r²SCAN run on Ta2RuCu in I4/mmm finished: ΔE_f = -0.09 eV per atom
PET-OMat-S (machine-learned potential) run on rock-salt BaS in Fm-3m, +0.75% biaxial strain in the (111) plane finished: cell volume per atom = 33.9 Å³ per atom [experimental value: unstrained BaS (Fm-3m): volume 32.58 Å³/atom (diffraction)]